Calculated properties

Co3Cu3Sn2 (Pmm2) | DFT (PBE) (remark: doubtful: it includes the strain energy of another functional's geometry) | ΔEf 0.1 eV/atom
ScZnAlO4 (R3m) | MACE-MPA-0 (machine-learned potential) | polycrystalline shear modulus in the Voigt-Reuss-Hill approximation 67.24 GPa | Hill-averaged Young's modulus 178.4 GPa | elastic stiffness coefficient c11 270.1 GPa | elastic stiffness coefficient c12 125.0 GPa | elastic stiffness coefficient c13 118.9 GPa | elastic stiffness coefficient c33 276.3 GPa
RuCu2Al6 (P-3m1), Fe substituting for Ru, 1 in 4 | WC | DOS near EF (about ±0.4 eV) 0.426 states/eV per atom | spin polarization around the Fermi energy -5.54 % | total spin magnetic moment of the cell 0.649 μ_B | maximum spin magnetic moment on a single atom 0.550 μ_B
monoclinic ZrO2 | DFT (PBE) (remark: doubtful: it includes the strain energy of another functional's geometry) | ΔEf -3.4 eV/atom; vs measured: formation enthalpy -3.732 eV/atom (baddeleyite)
W3V (Cmmm), (010) surface plane, slab thickness = 4.4 Å | DFT (r2SCAN) | DOS near EF (about ±0.2 eV) 1.211 states/eV per atom
alpha′-InAg3, neutral native In interstitial, 32-atom simulation cell | DFT (PBE) | DOS near EF (about ±0.4 eV) 0.300 states/eV per atom
ordered Sn0.2Si0.8 (C2/m) | DFT-LDA (remark: doubtful: it includes the strain energy of another functional's geometry) | ΔEf 0.1 eV/atom
NaSbO2 (C2/c), (001) surface, 10.9 Å film | DFT (PBEsol) | surface energy σ 0.5 J m-2
PdTeSe (P3m1), (11-20) surface, 7.8 Å film | PET-OMat-S (machine-learned potential) | surface energy σ 0.6 J m-2
LiZnP (F-43m) | DFT (PBEsol) | optical anisotropy Δn (ne − no) 0.000
cubic TiSrO3 (Pm-3m) | DFT (r2SCAN) | conduction-band effective mass 0.60 m₀; vs measured: electron mass 1.5 mₑ (a cyclotron mass, at a low temperature, by quantum oscillations, on electron-doped single crystals)
BiSb3Te6 (Pm), sheet, 1-layer | HSE06+D3(BJ) | valence band maximum below the vacuum level 5.3 eV
ordered Ba0.75Sr0.25F2 (Pm-3m) | DFT (PBE) | harmonic average of the effective mass of holes over crystal directions 3.237 m₀
ScLaTe3 (P3m1), sheet, 3-layer slab | PBE+D3(BJ) | average distance from each atom to its closest neighbor 2.884 Å | geometric thickness (center to center of the outermost atoms) 28.58 Å | average layer-to-layer distance 10.58 Å
AgSr2O4 (I4/mmm), (001) surface plane, slab thickness = 12.5 Å | vdW-DF (remark: doubtful) | DOS near EF (about ±0.2 eV) 0.296 states/eV per atom
ordered Mg0.5Zn0.5Al4HfN6 (Cm) | PET-OMAD-S (machine-learned potential) (remark: doubtful: the cell and its end members may not have kept one structure) | mixing energy relative to MgAl4HfN6 and ZnAl4HfN6 in the Cm structure 0.456 meV per atom